Computed values

* BaPbCu4O4 in I-4m2: DFT-PBEsol V/N 15.5 Å³/atom
* Ag3IBr2 in P-3m1: SevenNet-0 (machine-learned potential) V/N 26.4 Å³/atom
* N8 Si5 Ti1 in Pm: DFT-PBEsol V/N 11.0 Å³/atom
* ordered GeS$_{0.25}$Se$_{0.75}$ in Pm, under biaxial strain of -2% in the (001) plane: rev-vdW-DF2 V/N 22.1 Å³/atom
* La1 Nb1 O6 Pb2 in P4/mmm: DFT-PBEsol V/N 16.3 Å³/atom
* C1 N3 Ti4 in Cmmm, under biaxial strain of -2% in the (001) plane: GFN1-xTB (tight binding) V/N 9.2 Å³/atom
* laurite (ruthenium disulfide), under biaxial strain of +0.75% in the (001) plane: DFT-r2SCAN V/N 15.1 Å³/atom [experiment: unstrained RuS2 (Pa-3): volume 14.72 Å³/atom (diffraction)]
* rock-salt zirconium nitride, under biaxial strain of +1% in the (001) plane: RPBE V/N 12.4 Å³/atom [experiment: unstrained ZrN (Fm-3m): volume 11.99 Å³/atom (diffraction)]
* Zn2ScAl3O8 in R-3m: SevenNet-0 (machine-learned potential) V/N 10.3 Å³/atom
* pyrite-type ruthenium diselenide: DFT-PBE V/N 18.0 Å³/atom [experiment: volume 17.41 Å³/atom (diffraction)]
* Ge1 Ni1 Ru3 Si2 in Pnma: DFT-PBE V/N 12.9 Å³/atom
* MgAu2Al in P63/mmc, -1% uniaxial strain along [0001]: EAM (force field) V/N 19.2 Å³/atom
* Co2 In1 Sb1 in C2/m, under biaxial strain of -1.5% in the (100) plane: PET-OMAD-S (machine-learned potential) V/N 15.7 Å³/atom
* As1 Cd2 Cl1 in P-6m2: DFT-PBEsol V/N 23.4 Å³/atom
* ordered Si$_{0.5}$Ge$_{0.5}$ in Cm, ε_[010] = +0.8%, uniaxial: SevenNet-0 (machine-learned potential) V/N 22.0 Å³/atom
* GeO2 in Pccn: PET-OMAD-S+D3(BJ) (machine-learned potential) V/N 15.8 Å³/atom [experiment: GeO2 (P42/mnm): volume 9.21 Å³/atom (diffraction)]